Simulation summary

Compound & Symmetry & Case & expt. & Method & Remark & Volume per atom [Å^3/atom] \\
\hline
Ta$_{6}$HfSiC$_{4}$ & P-6m2, #187 & - & - & MACE-MPA-0 (machine-learned potential) & - & 13.5 \\
Pb2TiVS6 & Pmm2 & - & - & PET-OMat-S (machine-learned potential) & doubtful: it relaxed to a cell whose proportions differ from the given one's by over 8% & 24.6 \\
Pb4SSe3 & I4/mmm & +0.75% uniaxial strain along [001] & - & PET-OMAD-S (machine-learned potential) & - & 27.9 \\
WMoS2Se2 & P-6m2 & -1% biaxial strain in the (0001) plane & - & GFN1-xTB (tight binding) & doubtful: it relaxed to a cell whose proportions differ from the given one's by over 8% & 17.9 \\
Ti$_{3}$AlB & Pm-3m, #221 & - & - & PBE & - & 15.6 \\
YAlO$_{3}$ & R-3, #148 & - & YAlO3 (P63/mmc): volume 12.34 Å³/atom (diffraction) & revPBE & - & 11.7 \\
SiWO$_{5}$ & I4mm, #107 & - & - & SevenNet-l3i5 (machine-learned potential) & - & 15.4 \\
Lu$_{2}$SbBi & R-3m, #166 & - & - & PET-OMat-S (machine-learned potential) & - & 29.4 \\
wurtzite AlN & P6$_{3}$mc, #186 & -1.6% biaxial strain in the (10-10) plane & unstrained AlN (P63mc): volume 10.43 Å³/atom (diffraction) & CHGNet 0.3.0+D3(BJ) (machine-learned potential) & - & 10.2 \\
Co$_{4}$IrSi$_{10}$ & C2/m, #12 & - & - & r2SCAN & - & 13.0 \\
LiCaSb & P4/nmm, #129 & +2% biaxial strain in the (001) plane & - & PET-OMat-S+D3(BJ) (machine-learned potential) & - & 24.2 \\
WMoSe2Te2 & P3m1 & -2% biaxial strain in the (0001) plane & - & rev-vdW-DF2 & - & 22.2 \\
TiMoCo$_{6}$ & P-6m2, #187 & +1.2% biaxial strain in the (0001) plane & - & EAM (force field) & - & 12.6 \\
Ti$_{3}$Pb & P6$_{3}$/mmc, #194 & +2.4% biaxial strain in the (0001) plane & - & PBEsol & - & 18.4 \\
cubic CsMnF3 & Pm-3m & - & - & r2SCAN & not the ground state & 16.2 \\
In$_{4}$C$_{2}$Ge & R3m, #160 & - & - & LDA & - & 19.6 \\
Y2GeSiO7 & C2/m & C2/m order with 100% unlike pairs & - & PBEsol & - & 13.5 \\
CsMnSb & P4/nmm, #129 & - & - & PBE & - & 34.0 \\
CdSnO$_{2}$ & P2$_{1}$/m, #11 & - & - & rev-vdW-DF2 & - & 17.4 \\
LiF & Fm-3m & - & volume 8.17 Å³/atom (diffraction) & r2SCAN & - & 7.9 \\
PbO & Fm-3m & - & PbO (P4/nmm): volume 19.83 Å³/atom (295 K, diffraction) & LDA & - & 16.8 \\
CoCuSb$_{6}$ & Pmn2$_{1}$, #31 & +1.5% uniaxial strain along [010] & - & PBE+D3(BJ) & - & 22.5 \\
TiTaVSi$_{6}$ & P2, #3 & - & - & r2SCAN & - & 13.7 \\
InGa$_{4}$AlSb$_{6}$ & Cm, #8 & +1.5% biaxial strain in the (001) plane & - & PBE & - & 31.7 \\
Ti3MoSi3Ge & Pm & +3% biaxial strain in the (001) plane & - & PBE & - & 15.5 \\
Mg$_{3}$Hg$_{2}$ZnTe$_{6}$ & P3m1, #156 & - & - & PET-MAD-S 1.6 (machine-learned potential) & - & 33.5 \\
ordered GeSe$_{0.8}$Te$_{0.2}$ & C2/m, #12 & at 1 GPa & - & PET-OMat-S (machine-learned potential) & - & 23.2 \\
MoWO$_{5}$ & I4mm, #107 & at 3 GPa & - & revPBE & - & 17.6 \\
Pt$_{3}$Hg & Pm-3m, #221 & +0.8% biaxial strain in the (111) plane & - & LDA & - & 15.8 \\
ordered Ba$_{0.5}$Sr$_{0.5}$TiO$_{3}$ & P4mm, #99 & -1% biaxial strain in the (110) plane & - & rigid-ion Morse (force field) & doubtful & 12.3 \\
Cd$_{2}$TiSnO$_{6}$ & R3, #146 & +1.6% biaxial strain in the (0001) plane & - & PET-MAD-S 1.6 (machine-learned potential) & - & 12.6 \\
body-centered cubic Ta & - & - & volume 18.01 Å³/atom (diffraction) & EAM (force field) & - & 18.0 \\